1. WMoSe₄ (space group P-6m2), +2.25% biaxial strain in the (0001) plane, other dimensions held: LDA theoretical min. direct gap 1.135 eV [measured: unstrained WMoSe4 (alloy, P63/mmc): smallest direct gap 1.6 eV (80 K, reflectance)]
2. Ca₃CdO₄ (space group Cmmm): PBE theoretical min. direct gap 2.958 eV
3. ThCr2Si2-type BaNi₂As₂, +2.25% biaxial strain in the (001) plane, other dimensions held: MACE-MPA-0 (machine-learned potential) energy difference ΔE with respect to the unstrained lattice 8.193 meV per atom, direction-averaged in-plane stress σ_ip (positive for tension) 2.725 GPa
4. SiO₂ (space group P6₂22): PBE volume 14 Å3/atom [measured: volume 13.23 Å³/atom (diffraction)]
5. Pb4Sb2S5Te2 (space group R-3m): rev-vdW-DF2 (remark: doubtful: the gap is so narrow that the bands may be inverted) electron effective mass 0.09 m_0
6. InGaS₂ (space group P-6m2), -1.5% uniaxial strain along [1-100]: HSE06@PBE theoretical band-gap energy 1.9 eV
7. TiO₂ (space group P3₂21), on the lattice of GeO2: rigid-ion Morse (force field) lowest optical-branch frequency at the BZ center (negative for an imaginary mode) 131.2 cm⁻¹
8. InGaAl2N4 (space group P3m1), +1% uniaxial strain along [1-100]: GW (G0W0 from PBEsol) theoretical band-gap energy 2.3 eV